Computed values

LDA predicts that XeC2O4F2 (C2/m) has a calculated band gap of 3.00 eV.

LDA gives AgCu5P (P4/mmm) a calculated band gap of 0.00 eV.

HSE06+D3(BJ) predicts that ordered Sn0.5Ge0.5Se0.5Te1.5 (Cmc21) has a calculated band gap of 0.00 eV.

B3LYP predicts that CrMgRbCl6 (P312) (spins alternating (0001) planes) has a calculated band gap of 4.48 eV.

r²SCAN predicts that CrZrSb (Pnma) has a calculated band gap of 0.00 eV.

When Bi2Te3 (tellurobismuthite, R-3m) at ambient pressure is measured, the band gap is 0.15 eV. PBEsol gives Bi2Te3 (R-3m) (at 1 GPa) a calculated band gap of 0.00 eV.

PBEsol+SOC predicts that PdNi2Co2In (P3m1) has a calculated band gap of 0.00 eV.

HSE06 gives Tl3AgNa2S6 (C2/m) (+0.75% biaxial strain in the (001) plane) a calculated band gap of 1.01 eV.

In the lab, SnCdAs2 (I-42d) shows a band gap of 0.26 eV. HSE06 gives chalcopyrite SnCdAs2 (I-42d) a calculated band gap of 0.28 eV.

Measurements on TiGe2 (Fddd) find a band gap of 0 eV (metallic, no gap). HSE06 predicts that TiGe2 (I4/mmm) has a calculated band gap of 0.00 eV.

HSE06+D3(BJ) gives VHf2S2Se4 (P-3m1) (+0.8% uniaxial strain along [0001]) (remark: doubtful) a calculated band gap of 0.45 eV.

r2SCAN+rVV10 predicts that Cu3IrSc4 (P4/mmm) has a calculated band gap of 0.00 eV.